{"formula": "Na2InScS4", "sg": "P-3m1", "xc": "PET-MAD-S 1.6 (machine-learned potential)", "cell volume per atom [Å3/atom]": 21}
{"formula": "Ga₂Zr", "sg": "Cmcm", "xc": "r²SCAN", "crystallographic density D_x [g/cm³]": 6.968, "average distance from each atom to its closest neighbor [Å]": 2.740, "unit-cell parameter a [Å]": 4.015, "lattice parameter b [Å]": 14.36, "unit-cell parameter c [Å]": 3.814, "average distance from the Ga site to the atoms in its nearest-neighbour shell [Å]": 2.827}
{"formula": "gallium oxide", "sg": "R-3", "case": "pressurized to 6 GPa", "xc": "r²SCAN", "unit-cell parameter a [Å]": 4.987, "unit-cell parameter c [Å]": 13.64, "crystallographic density D_x [g/cm³]": 6.359, "average distance from each atom to its closest neighbor [Å]": 1.892, "minimum distance from Ga to its nearest neighbors [Å]": 1.873, "maximum first-shell bond length around gallium [Å]": 1.972, "experimental value": "Ga2O3 (corundum, R-3c) at ambient pressure: density = 6.44 g/cm³ (calculated from unit cell)"}
{"formula": "Cu₅YTe", "sg": "P4/mmm", "case": "in the unit cell of YPd₅Te", "xc": "LDA (VWN)", "DOS within ~0.2 eV of E_F [states/eV per atom]": 0.461}
{"formula": "SnGe3", "sg": "R3m", "xc": "revTPSS", "cell volume per atom [Å3/atom]": 24}
{"formula": "L1₂-ordered AgPt₃", "case": "-0.8% axial strain in the [001] direction", "xc": "r²SCAN", "cell volume per atom [Å3/atom]": 16, "experimental value": "unstrained AgPt3 (Pm-3m): volume = 14.83 Å³/atom (diffraction)"}
{"formula": "IrNb", "sg": "P2₁/m", "xc": "PBEsol", "cell volume per atom [Å3/atom]": 16, "experimental value": "IrNb (P4/mmm): volume = 15.66 Å³/atom (diffraction)"}
{"formula": "GeSb2Se2Te2", "sg": "R-3m", "case": "+2% biaxial strain in the (10-10) plane, other dimensions held", "xc": "PET-OMat-S (machine-learned potential)", "strain energy [meV per atom]": 7.492, "average of the two in-plane principal stresses (tension taken as positive) [GPa]": 2.062}
{"formula": "HfMg₂O₄", "sg": "Fd-3m", "case": "pressurized to 16 GPa", "xc": "PBEsol", "cell volume per atom [Å3/atom]": 10}
{"formula": "MoTa₂", "sg": "P4/nmm", "xc": "EAM (force field)", "cell volume per atom [Å3/atom]": 17}
{"formula": "TlYSe₂", "sg": "P6₃/mmc", "case": "biaxial ε_∥ = -1%, (0001) plane", "xc": "r²SCAN", "softest optical mode frequency at q = 0 (negative if unstable) [1/cm]": 33.71, "ε_∞ (isotropic average)": 7.312, "n_∞ (orientational average)": 2.704, "birefringence n_∥ − n_⊥ relative to the optic axis": 0.161}
{"formula": "TlKO₂", "sg": "P-3m1", "xc": "rMGGAC", "harmonic average of the effective mass of holes over crystal directions [m_0]": 1.250}
{"formula": "ruthenium dinitride", "sg": "Pnnm", "case": "+1.5% axial strain in the [001] direction", "xc": "SCAN", "remark": "doubtful: the average over energy may be far from the value at the Fermi level itself, and can even change the other way", "DOS within ~0.2 eV of E_F [states/eV per atom]": 0.358}
{"formula": "ordered TlCd₀.₅Zn₀.₅F₃", "sg": "P4/mmm", "case": "pressurized to 8 GPa", "xc": "PBEsol+U", "cell volume per atom [Å3/atom]": 14}
{"formula": "CaH₄Se₂Br₂", "sg": "C2/m", "xc": "PBEsol", "formation enthalpy [eV atom⁻¹]": -0.7}
{"formula": "Al₂CuAuO₄", "sg": "P-6m2", "case": "pressurized to 4 GPa", "xc": "r²SCAN", "cell volume per atom [Å3/atom]": 10}
{"formula": "Ag₄PdSr", "sg": "F-43m", "xc": "MACE-MPA-0 (machine-learned potential)", "formation enthalpy [eV atom⁻¹]": -0.2}
{"formula": "HfLuSbO₆", "sg": "P312", "xc": "PBEsol", "C33 [GPa]": 174.7, "C44 [GPa]": 88.02, "isotropic Poisson ratio (VRH)": 0.290, "polycrystalline longitudinal sound velocity [km/s]": 5.621, "transverse elastic wave velocity in the polycrystal [km/s]": 3.059, "Debye temperature derived from elastic moduli [K]": 434.2}
{"formula": "ordered Mg₀.₅Hg₀.₅ThN₂", "sg": "Pmm2", "xc": "HSE06", "formation enthalpy [eV atom⁻¹]": -0.9}
{"formula": "BiAlO₃", "sg": "C2/m", "case": "biaxial ε_∥ = -1%, (001) plane", "xc": "HSE06", "remark": "without LO-TO splitting", "highest-frequency Γ mode without LO–TO splitting [1/cm]": 664}
{"formula": "W₂Ti₂CN₃", "sg": "Pmm2", "xc": "HSE06", "DOS within ~0.2 eV of E_F [states/eV per atom]": 0.167}
{"formula": "AuBaSi", "sg": "P6₃/mmc", "xc": "HSE12s+SOC", "DOS within ~0.2 eV of E_F [states/eV per atom]": 0.667}
{"formula": "IrTiGe", "sg": "P6₃/mmc", "xc": "r²SCAN", "ħω_p (directional average) [eV]": 6.043, "basal-plane Drude plasma energy ħω_p [eV]": 4.346, "ω_p ∥ c [eV]": 8.472, "direction-averaged ρλ [10⁻¹⁶ Ω m²]": 8.736, "ρλ figure of merit for basal-plane transport [10⁻¹⁶ Ω m²]": 17.32, "ρλ along the c-axis [10⁻¹⁶ Ω m²]": 4.387}
{"formula": "Pd₃Sc₂Mg", "sg": "P4/mmm", "case": "+2.4% axial strain in the [110] direction", "xc": "HSE06", "cell volume per atom [Å3/atom]": 18}